According to LDA, Sn3As2S6 in P-3 has a mean atomic volume of 23.9 Å³/atom.
At the MS0 level, TaCo2P2 in P-3m1 shows a mean atomic volume of 12.8 Å³/atom.
At the PBEsol level, CsNaIn2Si2 in P4mm shows a mean atomic volume of 29.6 Å³/atom.
According to WC, ScIrCoGa in F-43m has a mean atomic volume of 14.0 Å³/atom.
At the r²SCAN level, SnB in R3m shows a mean atomic volume of 16.9 Å³/atom.
At the r2SCAN+D3(BJ) level, RuNO2F6 in Cmmm (remark: doubtful) shows a mean atomic volume of 12.9 Å³/atom.
At the CHGNet 0.3.0 (machine-learned potential) level, Cd3Pd in I4/mmm shows a mean atomic volume of 19.3 Å³/atom.
Measurements on WB (I41/amd) find a volume of 10.27 Å³/atom (diffraction). At the LDA level, orthorhombic tungsten monoboride shows a mean atomic volume of 10.1 Å³/atom.
According to SOGGA, MoAsP in C2/m has a mean atomic volume of 15.4 Å³/atom.
At the PET-MAD-S 1.6 (machine-learned potential) level, TiRh5 in Cmmm (-1% uniaxial strain along [001]) shows a mean atomic volume of 13.9 Å³/atom.
At the AM05 level, NbAu3 in P4/nmm shows a mean atomic volume of 17.2 Å³/atom.
At the r²SCAN level, CuGa3As2Se2 in P-4m2 shows a mean atomic volume of 22.3 Å³/atom.